## dicalcium cuprate (Ca2CuO3) in #71
PET-OMat-S (machine-learned potential) results
volume: 12.8 Å³ per atom
experiment: volume = 12.56 Å³/atom (diffraction)

## BeZn3S3Te in #156
r2SCAN results
volume: 20.4 Å³ per atom